Calculated properties

With GGA-PBEsol, we obtain for AsTe (F-43m) a V/N of 34.7 Å3/atom.

With DFT-LDA, we obtain for AlBN2 (Pmc2_1, orthorhombic) (+3% strain along [100], no Poisson relaxation) a calculated band gap Eg of 4.40 eV.

Calculations on LaYAl2O6 (I-42m, tetragonal) (under biaxial strain of +1.6% in the (001) plane, other dimensions fixed) with GGA-PBEsol yield a mean nearest-neighbor separation of 2.008 Å, a min. O–1NN distance of 1.885 Å and a longest O bond length in the first coordination shell of 1.930 Å.

With PBE0@PBE, we obtain for MgCdSTe (R3m, rhombohedral) a calculated smallest direct gap of 2.128 eV.

With GGA-PBEsol, we obtain for MgCu6Zn (P4/mmm, tetragonal) (under biaxial strain of +1.6% in the (110) plane, other dimensions fixed) a N(E) within ~0.2 eV of EF of 0.299 states/eV per atom, an E_strain of 5.173 meV/atom and a ⟨σ∥⟩ (tension positive) of 4.438 GPa.

Calculations on elemental potassium (Fm-3m, cubic) with PET-OMat-S (machine-learned potential) yield a V/N of 73.6 Å3/atom. Measurements on K (Im-3m) find a volume of 71.77 Å³/atom (66 K, diffraction).

Calculations on a two-dimensional crystal of Ga3Te2Se with r2SCAN+rVV10 (remark: doubtful) yield an ionization potential of 5.48 eV.

With GGA-PBE, we obtain for Re5As4 (I4/m, tetragonal) a V/N of 17.0 Å3/atom.